{"formula": "boron antimonide", "sg": "F-43m", "xc": "PBE0@PBE", "theoretical energy band gap [eV]": 1.82}
{"formula": "strontium metaniobate", "sg": "P4/mmm", "case": "+2.25% biaxial strain parallel to (001)", "xc": "PBE", "theoretical energy band gap [eV]": 1.53, "experiment": "unstrained SrNb2O6 (P21/c): band gap = 4.18 eV (powder, UV-vis diffuse reflectance absorption edge)"}
{"formula": "cobalt aluminum tin sulfide Co3AlSnS2", "sg": "R-3m", "xc": "HSE06", "remark": "doubtful: the step to a band edge, which was taken from another method's bands, may not hold here", "theoretical energy band gap [eV]": 0.73}
{"formula": "hafnium tin oxide Hf3SnO8", "sg": "Pmm2", "case": "+2% [100] uniaxial strain", "xc": "HSE06@PBE", "theoretical energy band gap [eV]": 4.13}
{"formula": "wurtzite indium(III) nitride", "sg": "P6_3mc", "xc": "r2SCAN", "remark": "doubtful: so small a gap may close between the k-points", "theoretical energy band gap [eV]": 0.06, "experiment": "band gap = 0.69 eV (wurtzite, 0 K)"}
{"formula": "antimony(III) selenide", "case": "atomically thin sheet", "xc": "HSE03", "theoretical energy band gap [eV]": 1.09}
{"formula": "YScTaNbO8", "sg": "P2", "xc": "HSEsol", "theoretical energy band gap [eV]": 5.18}
{"formula": "tin(IV) selenide", "sg": "Fd-3m", "xc": "r2SCAN", "theoretical energy band gap [eV]": 0.52, "experiment": "SnSe2 (P-3m1): band gap = 1.23 eV (piezoreflectance and absorption)"}
{"formula": "yttrium titanium oxide Y3TiO6", "sg": "P-62m", "xc": "PBEsol", "theoretical energy band gap [eV]": 0.00}
{"formula": "ordered Ga1.5Al1.5Sb1.5As0.5Bi", "sg": "Cm", "case": "pressure: 4.5 GPa", "xc": "PBE", "theoretical energy band gap [eV]": 0.44}
{"formula": "BaAlSiH", "sg": "P3m1", "xc": "optB88-vdW", "theoretical energy band gap [eV]": 0.77}
{"formula": "CrW3C2N2", "sg": "Fmm2", "case": "-1.2% biaxial strain parallel to (001)", "xc": "r2SCAN", "theoretical energy band gap [eV]": 0.00}
{"formula": "neodymium iridium boride NdIr3B2", "sg": "P6/mmm", "case": "-1.2% [11-20] uniaxial strain", "xc": "PBEsol", "theoretical energy band gap [eV]": 0.00}
{"formula": "strontium hafnate", "sg": "Cmcm", "case": "+1% [100] uniaxial strain", "xc": "WC", "theoretical energy band gap [eV]": 3.98, "experiment": "unstrained SrHfO3 (cubic perovskite, Pm-3m): band gap = 6.1 eV"}
{"formula": "gallium aluminum phosphide Ga2AlP3", "sg": "I-4m2", "xc": "PBE0@PBE", "theoretical energy band gap [eV]": 2.98}
{"formula": "rubidium chloride", "sg": "Pm-3m", "case": "+1% biaxial strain parallel to (110)", "xc": "HSE06@PBE", "theoretical energy band gap [eV]": 6.36, "experiment": "unstrained RbCl (NaCl structure, Fm-3m): band gap = 8.5 eV"}
{"formula": "OsNBr", "sg": "P-6m2", "xc": "rVV10", "theoretical energy band gap [eV]": 0.00}
{"formula": "monoclinic AlNbO4", "sg": "C2/m", "xc": "HSE06@PBE", "theoretical energy band gap [eV]": 5.64}
{"formula": "AlB2-type HfB2", "sg": "P6/mmm", "xc": "LDA", "theoretical energy band gap [eV]": 0.00, "experiment": "band gap = 0 eV (a metal, no gap)"}
{"formula": "barium zirconium tin oxide Ba2ZrSnO6", "sg": "I4/mmm", "case": "using the Pb2ZrSnO6 cell parameters", "xc": "HSE06@PBE", "theoretical energy band gap [eV]": 6.28, "experiment": "unstrained BaZr0.5Sn0.5O3 (alloy, Pm-3m): band gap = 4.2 eV (UV-vis diffuse reflectance at room temperature)"}
{"formula": "scandium mononitride", "sg": "P6_3mc", "case": "using the GaN cell parameters", "xc": "optB88-vdW", "theoretical energy band gap [eV]": 2.82, "experiment": "unstrained ScN (rock salt, Fm-3m): band gap = 1.2 eV (ARPES)"}
{"formula": "VNbN2", "sg": "P-6m2", "xc": "PBEsol", "theoretical energy band gap [eV]": 0.00}
{"formula": "tantalum iron sulfide Ta3FeS6", "sg": "P6_322", "case": "antiferromagnetic order between adjacent (0001) planes", "xc": "PBE", "theoretical energy band gap [eV]": 0.00, "experiment": "Ta3FeS6 (P6322): band gap = 0 eV (metallic, no gap)"}
{"formula": "magnesium telluride", "sg": "P6_3mc", "case": "+3% [11-20] uniaxial strain", "xc": "HSE06@PBE", "theoretical energy band gap [eV]": 3.15, "experiment": "unstrained MgTe (zincblende, F-43m): band gap = 3.4 eV (direct, low temperature)"}